Simulation summary

rhombohedral SbFeO3 (R3c, No. 161) by PBEsol => lattice parameter along the a axis 5.541 angstrom, length of lattice vector c 13.73 angstrom, volumetric mass density 6.158 g/cm3, mean distance to the closest neighbouring atom 1.958 angstrom
In5GaAs6 (Pm), -1.5% biaxial strain in the (010) plane by PBE => calculated energy gap 0.00 eV
tetragonal NaLaHf2O6 (I-42m, No. 121) by mBJ => orientationally averaged effective hole mass (harmonic average) 1.566 m0
Pb2ZrTiO6 (Amm2) by PET-OMat-S (machine-learned potential) => mean atomic volume 14.3 Å^3/atom
cubic ReRu (Pm-3m, No. 221) by PBEsol (remark: doubtful) => magnetic moment 0.11 Bohr magnetons per atom
paraelectric LiNbO3 (R-3c) by HSE06@PBE => calculated energy gap 4.45 eV [experiment: LiNbO3 (R3c): band gap 4.0 eV (approximate value)]
monoclinic Se (C2/m, No. 12) by PBE+D3(BJ) => mean atomic volume 22.0 Å^3/atom [experiment: Se (P21/c): volume 30.28 Å³/atom (diffraction)]
cubic K2TeCl6, at 2 GPa by PBE => orientationally averaged effective hole mass (harmonic average) 1.646 m0
trigonal SnZnO2 (P3m1, No. 156) by revPBE (remark: doubtful: the cell is unstable against strain in DFT) => elastic constant C11 103.5 GPa, elastic constant C12 50.02 GPa, elastic constant C13 23.22 GPa, elastic constant C33 56.01 GPa, elastic constant C44 -18.04 GPa
tetragonal ordered RuGe0.5Si0.5 (P4/mmm, No. 123), ε_biax = +1% in the (110) plane by PBE (remark: doubtful) => average vF 7.608 10⁵ m/s
monoclinic MoCrGe2S2 (P2/m, No. 10) by PBE (remark: not the ground state) => N(E) within ~0.2 eV of EF 0.583 states/eV per atom, spin polarisation of the electronic states near the Fermi level 8.23 %, max. atomic spin moment ms 1.175 Bohr magnetons
monoclinic Sr4AlNbO8 (C2/m, No. 12) by PBE => orientationally averaged effective hole mass (harmonic average) 3.053 m0, modulus of rigidity (Hill average) 71.40 GPa, Young's modulus (Voigt–Reuss–Hill average) 178.9 GPa